Formula & Symmetry & System & Functional & Mean atomic volume [Å^3/atom] & measured \\
\hline
C14 TiCr2 & P6_3/mmc, hexagonal & -1% (0001) biaxial strain & PET-OMat-S (machine-learned potential) & 13.3 & unstrained TiCr2 (P63/mmc): volume = 14.05 Å³/atom (diffraction) \\
Rb3NiO2 & P4_2/mnm, tetragonal & spin polarisation off & DFT-PBEsol & 23.5 & - \\
Pt5ZnP & P4/mmm, tetragonal & - & OFR2 & 14.9 & - \\
Ir8AgAu & P2/m & - & DFT-r2SCAN & 14.7 & - \\